Sc4ZrAg5 [P4/mmm] was studied in HSE12s, where its density of states within about 0.2 eV of the Fermi level equals 0.722 states/eV per atom.
tetragonal PbFBr [P4/nmm, no. 129] was studied in rVV10, where its volume equals 22.8 Å³ per atom. Experiment gives it a volume of 22.10 Å³/atom (diffraction).
BeP2 [P21/c] (at 10 GPa) was studied in TASK, where its calculated band gap equals 1.24 eV.
trigonal Ti2Si2WC5 [P3m1, no. 156] was studied in r2SCAN meta-GGA, where its formation energy equals -0.04 eV per atom.
orthorhombic Sc5AsTe4 [Immm, no. 71] was studied in HSE06 hybrid DFT, where its volume equals 24.1 Å³ per atom.
Within revTPSS, tetragonal Pb4CdS3Se2 [I4mm, no. 107] is found to have a hole mass (harmonic mean over directions) of 0.237 m_e.
Mo4CrMn3 [P4/mmm] was studied in DFT (PBEsol), where its volume equals 13.0 Å³ per atom.
monoclinic Al3P2As [C2/m, no. 12] (Immm order) was studied in r2SCAN meta-GGA, where its volume equals 16.7 Å³ per atom.
NaLiMgZrSe4 [P2/m] (-1.5% uniaxial strain along [100], other dimensions held) was studied in SCAN, where its electron effective mass equals 0.48 electron masses.
orthorhombic NdNiAl2 [Cmcm, no. 63] (+2% uniaxial strain along [001]) was studied in BEEF-vdW, where its calculated band gap equals 0.00 eV.
FePt2Zn [P4/mmm] (+2.4% biaxial strain in the (001) plane, other dimensions held) was studied in r2SCAN meta-GGA, where its magnetic moment equals 0.94 μB per atom.
orthorhombic Ag6O2ClBr [Cmmm, no. 65] was studied in MACE-MPA-0 (machine-learned potential) (remark: doubtful; without LO-TO splitting), where its highest zone-center phonon equals 371 cm⁻¹.
monoclinic FeCo3Pt [P21/m, no. 11] (-0.75% biaxial strain in the (001) plane) was studied in DFT (PBEsol), where its magnetic moment equals 1.58 μB per atom.
orthorhombic Ir3Pd [Pmmn, no. 59] (on the lattice of Co3Pd) was studied in AM05, where its density of states within about 0.2 eV of the Fermi level equals 1.134 states/eV per atom.
tetragonal potassium pentafluoromanganate(III) [P4/mmm, no. 123] was studied in rSCAN (remark: not the ground state; doubtful: it includes the strain energy of another functional's geometry), where its formation energy equals -3.01 eV per atom.
rhombohedral SnZnGe2O6 [R3, no. 146] (R3 order with 58% unlike pairs) was studied in r2SCAN meta-GGA, where its lattice constant a equals 5.323 Å, its lattice constant c equals 13.57 Å, its density equals 6.365 g/cm³ and its mean distance to the nearest neighbour equals 1.962 Å.